At the PBE level, rock-salt HfC (Fm-3m) shows a density of states N(E) averaged over approximately EF ± 0.4 eV of 0.146 states/eV per atom.
At the PBE+D3(BJ) level, a rhodium-on-platinum substitution in trigonal PtSeTe (P3m1) (sublattice concentration 1/9) shows a density of states N(E) averaged over approximately EF ± 0.4 eV of 0.300 states/eV per atom.
According to LDA, a phosphorus-on-carbon substitution in 211 MAX phase vanadium aluminum carbide (sublattice concentration 1/8) has a density of states N(E) averaged over approximately EF ± 0.4 eV of 0.612 states/eV per atom.
According to PBEsol, an arsenic-on-carbon substitution (site 5 of 7) in monoclinic Si8C7Ge (Pm) (x_As = 7.14%) has a density of states N(E) averaged over approximately EF ± 0.4 eV of 0.118 states/eV per atom.
At the PBE level, tetragonal NiLaBN (P4/nmm) shows a density of states N(E) averaged over approximately EF ± 0.4 eV of 0.430 states/eV per atom.
At the LDA level, the neutral antimony vacancy in tetragonal ordered NiZnSb0.5As0.5 (P4mm) (24-atom supercell) shows a density of states N(E) averaged over approximately EF ± 0.4 eV of 0.478 states/eV per atom.
At the PBEsol level, a neutral C vacancy in LaNi2B2C (I4/mmm) (30-atom cell) shows a density of states N(E) averaged over approximately EF ± 0.4 eV of 0.435 states/eV per atom.
At the r²SCAN level, a hafnium-on-magnesium substitution in C15 Zn2Mg (Fd-3m) (sublattice concentration 1/8) shows a density of states N(E) averaged over approximately EF ± 0.4 eV of 0.288 states/eV per atom.
According to LDA, NbTi3O8 (C2/m) (remark: doubtful) has a density of states N(E) averaged over approximately EF ± 0.4 eV of 0.352 states/eV per atom.
According to r²SCAN, a zinc-on-indium substitution (site 2 of 6) in trigonal In6N5P (P3m1) (sublattice concentration 1/24) has a density of states N(E) averaged over approximately EF ± 0.4 eV of 0.057 states/eV per atom.
At the PW91 level, tetragonal Mn2LaGe2 (I4/mmm) shows a density of states N(E) averaged over approximately EF ± 0.4 eV of 0.741 states/eV per atom, a spin polarisation near the Fermi level of -23.30 % and a maximum local spin moment of 2.064 μB. When Mn2LaGe2 (I4/mmm) is measured, the ordered moment is 3.13 μB (ThCr2Si2-type tetragonal, for Mn, 28 K, powder neutron diffraction).
According to MS2, CuNiCo4S8 (F-43m) has a density of states N(E) averaged over approximately EF ± 0.4 eV of 0.467 states/eV per atom.